Measurements on unstrained Bi2Se3 (R-3m) find a highest zone-centre phonon of 172.5 cm⁻¹ (Raman). When Bi2Se3 in P21/m (-4.5% biaxial strain in the (100) plane) is calculated with PBEsol (remark: without LO-TO splitting), the highest zone-center phonon is 183 cm-1.